First-principles data

At the HSE06+D3(BJ) level, SnHf2SSe5 (space group Cm) shows a calculated VBM–CBM gap of 1.05 eV.
According to PET-OMat-S (machine-learned potential), Sc2In2GaN5 (space group R3m) (at 20 GPa) has an atomic volume of 10.8 Å3/atom.
According to DFT (r2SCAN), Cr3Si-type Mo3Al (+2% axial strain along [111] at fixed cross-section) has an electronic DOS in a window of about ±0.2 eV centered on the Fermi energy of 0.462 states/eV per atom, a strain-induced change in total energy of 6.691 meV/atom and an applied uniaxial stress (σ > 0 for tension) of 7.230 GPa.
At the DFT-LDA level, Cu2SnSiP4 (space group Fmm2) shows an electronic DOS in a window of about ±0.4 eV centered on the Fermi energy of 0.383 states/eV per atom.
According to r2SCAN+D3(BJ), C2H4N4 (space group P21/c) (at p = 1.5 GPa) has a volume strain ε_V of -7.148 %.
According to mBEEF, high-pressure clinoenstatite (MgSiO3) ((100) plane strained biaxially by +2%) has a median energy of optical transitions of 13.71 eV.
According to PBEsol+D3, MgCdCu3Sn (space group P63mc) (constrained to the MgCdCu3Ga lattice) has an electronic DOS in a window of about ±0.4 eV centered on the Fermi energy of 0.241 states/eV per atom.
According to hybrid DFT (HSE06), cadmium dolomite (Cd0.5Mg0.5CO3) (remark: doubtful: it includes the strain energy of another functional's geometry) has a formation energy of -1.80 eV atom⁻¹.
At the DFT (r2SCAN) level, alpha-Si3N4 (under +1.8% shear between [0001] and [11-20]) shows an electron effective mass m* of 0.69 m_e. As measured, Si3N4 (amorphous) has an electron mass of 0.5 m_e (film, approximate value).
At the DFT (r2SCAN) level, NiAs-type BaO (space group P63/mmc) (at p = 8 GPa) (remark: doubtful: two programs disagree under PBEsol) shows a direction-averaged hole mass m_h (harmonic mean) of 1.068 m_e.
According to hybrid DFT (HSE06), K2NiF4-type Sr2FeO4 (moments alternating up-down-up-down) has a net spin moment of 0.00 μ_B/atom.
According to PET-OMat-S (machine-learned potential), Ga6PAs5 (space group Cm) ((010) plane strained biaxially by -1%) has a strain-induced change in total energy of 1.891 meV/atom and an avg. in-plane stress (+ = tension) of -1.347 GPa.
At the PET-MAD-S 1.6 (machine-learned potential) level, HfPd9Ga2 (space group P4/mmm) shows a shear modulus (VRH average) of 60.52 GPa, a polycrystalline Young's modulus (Hill) of 160.4 GPa, a C11 of 210.5 GPa, a C12 of 122.2 GPa, a C13 of 127.6 GPa and a C33 of 203.1 GPa.
At the DFT (r2SCAN) level, RuCoNiSi6 (space group Imm2) shows a lattice parameter along the a axis of 3.777 angstrom, a cell parameter along the b axis of 5.557 angstrom, a c-axis lattice parameter of 11.48 angstrom, a crystallographic density D_x of 5.338 g/cm³ and a mean nearest-neighbour (NN) spacing of 2.319 angstrom.
According to DFT-LDA, C10H4Br4N2 (space group Cc) (at p = 4 GPa) (remark: doubtful) has a direction-averaged hole mass m_h (harmonic mean) of 5.070 m_e.
According to DFT (PBEsol), Ni2AgCuIn2 (space group P-6m2) has an atomic volume of 15.1 Å3/atom.
At the PET-OMat-S (machine-learned potential) level, Sr2TiMoO6 (space group Fm-3m) shows a C11 of 121.7 GPa, a C12 of 182.3 GPa and a C44 of 75.51 GPa.
At the RPA@r2SCAN level, PtRu2NiGe4 (space group Pm) shows a formation energy of -0.31 eV atom⁻¹.
According to PET-OMAD-S (machine-learned potential), Ba2YNbO6 (space group Fm-3m) (+1.6% biaxial strain in the (001) plane) has an atomic volume of 15.3 Å3/atom. Measurements on unstrained Ba2YNbO6 (Fm-3m) find a volume of 14.99 Å³/atom (diffraction).
According to r2SCAN+D3(BJ)-ATM, Li2In2SiS6 (space group Cc) has a formation energy of -1.11 eV atom⁻¹.
At the r2SCAN+D3(BJ)-ATM level, CI3F3Ge (space group C2/m) shows a calculated VBM–CBM gap of 2.44 eV.
At the DFT (PBEsol) level, UPSe (space group P4/nmm) (+2.4% axial strain along [001] at fixed cross-section) shows a calculated VBM–CBM gap of 0.00 eV.
At the DFT (r2SCAN) level, Ta4V6PbSi (space group P-3m1) shows a formation energy of -0.11 eV atom⁻¹.
According to MS-PBEl, La2GaAl2Sn (space group Ama2) has an electronic DOS in a window of about ±0.4 eV centered on the Fermi energy of 0.419 states/eV per atom.